DFT results

In experiments on undoped Ga4 S7 Sn1 (Pc), the band gap is 3.1 eV. LDA gives a chlorine-on-sulfur substitution (site 4 of 7) in Ga4 S7 Sn1 [Pc, No. 7] (sublattice concentration 1/14) a computed largest energy gap near the Fermi level of 1.353 eV and a computed electronic gap between occupied and empty levels of 0.000 eV.
HSE gives the (10-10) facet of Cd5 S2 Se4 Zn1 [P31m, No. 157] (slab thickness = 6.3 Å) a conduction band minimum below the vacuum level of 3.6 eV.
HSE12s gives the (10-11) facet of Ag1 Ni2 Sn4 [R-3m, No. 166] (slab thickness = 10.9 Å) a work function of 4.4 eV.
HSE gives the (110) facet of Co1 Cu2 Pt3 [Pmm2, No. 25] (slab thickness = 4.3 Å) (remark: doubtful: it includes the strain energy of another functional's geometry) a specific surface energy of 1.5 J/m^2.
optB86b-vdW predicts that Bi1 Hf2 Pd9 [P4/mmm, No. 123] has a D(E) averaged from about 0.4 eV below to about 0.4 eV above EF of 0.328 states/eV per atom.
HSE predicts that the (100) facet of Ag3 Mg4 [I4/mmm, No. 139] (slab thickness = 8.3 Å) has a computed Eg of 0.0 eV.
HSE predicts that the (10-10) facet of Mn4 Nb1 Zr1 [P-3m1, No. 164] (slab thickness = 4.2 Å) has a D(E) averaged from about 0.2 eV below to about 0.2 eV above EF of 0.703 states/eV per atom, a spin polarization near the Fermi level of -9.51 % and a largest local spin magnetic moment μ_spin of 4.297 μ_B.
HSE12s predicts that a neutral vacant gallium site in Al1 B1 Ga2 N4 [P-42m, No. 111] (periodic cell with 32 atoms) (remark: doubtful) has a computed electronic gap between occupied and empty levels of 1.046 eV.